Computed values

1. NaAgClBr [R3m], +0.75% biaxial strain in the (0001) plane: HSE06@PBE theoretical band gap 3.61 eV
2. NiAs-type TiAs [P63/mmc], -0.8% biaxial strain in the (0001) plane: PET-MAD-S 1.6 (machine-learned potential) lowest optical phonon at the zone centre (negative if imaginary) 188.6 cm⁻¹
3. tetragonal PbAl2TiO6 [I-42m, #121], P = 10 GPa: PBEsol volume 9.6 Å³ per atom
4. monoclinic Bi2Sb2S3Te3 [Cm, #8], under uniaxial strain of -0.75% in the [010] direction: PBE+D3(BJ) volume 28.6 Å³ per atom
5. rhombohedral ScIn2GaO6 [R3, #146]: HSE06 theoretical band gap 3.74 eV
6. AlB2-type ThAl2, +2.4% strain along [0001], no Poisson relaxation: r2SCAN lowest optical phonon at the zone centre (negative if imaginary) 134.2 cm⁻¹
7. orthorhombic Sr2GdSb2As2 [Fdd2, #43]: PBE+U largest spin moment on one atom 6.920 μB
8. trigonal InScN2 [P3m1, #156], in the unit cell of YScN2: B3LYP theoretical band gap 2.62 eV
9. monoclinic Mo4S7Se [Pm, #6], under biaxial strain of -4.5% in the (001) plane: PBE+D3(BJ) theoretical smallest direct gap 1.000 eV
10. Pd3Zn3Al2 [Pmm2], at 9 GPa: PBE volume 13.9 Å³ per atom
11. MnPO3 [C2/m]: HSE06 theoretical band gap 4.51 eV
12. orthorhombic In2B2N3As [Pmm2, #25]: rVV10 formation energy 0.71 eV per atom
13. orthorhombic lead metastannate [Cmcm, #63]: MACE-MPA-0+D3(BJ) (machine-learned potential) (remark: without LO-TO splitting) highest zone-center phonon 607 cm⁻¹
14. ZrMn2 [P63/mmc], on the lattice of TiMn2: PBE theoretical band gap 0.00 eV
15. rhombohedral Ni2Cu3Al2 [R3m, #160]: PET-OMat-S (machine-learned potential) shear modulus (Hill average) 50.13 GPa, Young's modulus (Hill average) 133.7 GPa, elastic constant C11 200.6 GPa, elastic constant C12 96.68 GPa, elastic constant C13 88.50 GPa, elastic constant C33 266.7 GPa
16. tetragonal TiTaMoCo9 [P4mm, #99]: MACE-MPA-0 (machine-learned potential) shear modulus (Hill average) 112.5 GPa, Young's modulus (Hill average) 287.5 GPa, elastic constant C11 323.2 GPa, elastic constant C12 167.1 GPa, elastic constant C13 162.1 GPa, elastic constant C33 310.5 GPa
17. MgCd5As4 [P-42m]: HSE06 theoretical band gap 0.00 eV
18. BaAlGe [P-6m2], +2.25% biaxial strain in the (0001) plane, other dimensions held: PBEsol lowest optical phonon at the zone centre (negative if imaginary) 52.39 cm⁻¹
19. tetragonal SnSiC2 [P-4m2, #115], under biaxial strain of -1% in the (100) plane: LDA volume 12.4 Å³ per atom
20. Re3SnS4Se4 [Pmm2]: r2SCAN+rVV10 density of states within about 0.4 eV of the Fermi level 0.291 states/eV per atom
21. L11 NiCu [R-3m, #166]: EAM (force field) volume 11.3 Å³ per atom
22. hexagonal AgAl [P-6m2, #187], under biaxial strain of -0.8% in the (0001) plane: PET-OMat-S (machine-learned potential) volume 16.7 Å³ per atom; vs lab value: unstrained AgAl (R-3m): volume 17.18 Å³/atom (diffraction)
23. monoclinic AuCuSn2 [C2/m, #12], -3% strain along [001], no Poisson relaxation: PBE (remark: doubtful) energy relative to the unstrained cell 9.901 meV/atom
24. Sn2S3Se, sheet: r2SCAN (remark: doubtful) electron affinity 5.31 eV